First-principles data

orthorhombic SO$_2$ in Aea2, no. 41 was studied in rev-vdW-DF2, where its mean atomic volume equals 18 Å³/atom. In experiments on it, the volume is 18.45 Å³/atom (143 K, diffraction).